B31 rhodium germanide
functional: r²SCAN
formation energy per atom: -0.56 eV atom⁻¹
experiment: formation enthalpy = -113.8 kJ/mol (direct synthesis calorimetry)